First-principles data

compound & space group & theory & atomic volume [Å^3/atom] & experimental value \\
\hline
InAl5As6 & Pmm2 & GFN1-xTB (tight binding) & 22.3 & - \\
hafnium titanate & No. 141 & PET-OMat-S (machine-learned potential) & 12.3 & - \\
zinc(II) selenide & - & PBE & 23.6 & volume 22.76 Å³/atom (diffraction) \\
W$_2$S$_5$O & No. 139 & PET-OMAD-S (machine-learned potential) & 22.6 & - \\